Calculated properties

| Crystal | Symmetry | System | Theory | Remark | Result | measured |
|---|---|---|---|---|---|---|
| TiTa2Nb3 | P4/mmm | -3% uniaxial strain along [110] | r2SCAN | - | volume 17.8 Å^3/atom | - |
| Mg2Hg2S3Se | Pmm2, No. 25 | - | AM05 | - | ΔEf -0.71 eV per atom | - |
| CdZnHg2STe3 | Amm2 | -1.6% biaxial strain in the (001) plane | PBEsol | without LO-TO splitting | top zone-centre optical mode 236 cm^-1 | - |
| Mg3Hg3Se4Te2 | P3m1 | - | PBEsol | - | calculated band gap Eg 0.00 eV | - |
| NiIrSi4 | R-3m, No. 166 | - | PBEsol | - | volume 14.2 Å^3/atom | - |
| AgAlSe2 (silver aluminum selenide) | P3m1, No. 156 | - | HSE03 | - | volume 21.4 Å^3/atom | AgAlSe2 (I-42d): volume = 23.83 Å³/atom (diffraction) |
| CdI2-type hafnium disulfide | - | -4.5% [11-20] uniaxial strain | LDA | - | calculated smallest valence-to-conduction band gap at the same k-point 1.339 eV | - |
| Tl2GeClBr3 | Immm, No. 71 | - | HSE06 | - | lowest zone-centre optic mode frequency (negative when imaginary) -128.3 cm^-1 | - |